Calculated properties

Be$_{4}$RbAs$_{3}$ (P4/mmm), on the lattice of CsBe4As3
functional: r2SCAN+SOC
calculated energy band gap: 0.8 eV

Ag$_{2}$V$_{3}$TiZr$_{6}$ (Cmcm)
functional: SevenNet-l3i5 (machine-learned potential)
remark: not the ground state
ΔE vs. I4mm order: 6.103 meV atom⁻¹

rocksalt cadmium sulfide
functional: PBEsol
remark: doubtful: the gap is so narrow that the bands may be crossed or inverted
calculated smallest direct gap: 1.782 eV
measured: CdS (wurtzite, P63mc): band gap 2.42 eV (at Γ)

Ti$_{5}$Ni$_{2}$RhRu$_{2}$ (R-3m)
functional: r2SCAN
density of electronic states g(E) within roughly 0.2 eV on either side of the Fermi level: 0.859 states/eV per atom

Ni$_{4}$CoY$_{2}$Si$_{3}$ (P-4m2)
functional: TASK
density of electronic states g(E) within roughly 0.2 eV on either side of the Fermi level: 0.553 states/eV per atom
spin polarization ratio near the Fermi energy: -18.54 %
maximum local spin moment: 2.013 Bohr magnetons

C$_{4}$H$_{8}$N$_{2}$O$_{3}$ (P2$_{1}$), at 3 GPa
functional: HSE06+D3
average volume per atom: 7 Å³/atom
measured: C4H8N2O3 (P21) at ambient pressure: volume 8.03 Å³/atom (90 K, diffraction)

Co$_{5}$Nb (Cmmm), spins alternating (100) planes
functional: PBEsol
net magnetization: 0.0 μ_B/atom

MgCd2Hg2Te5 (Imm2)
functional: optB88-vdW
calculated smallest direct gap: 0.363 eV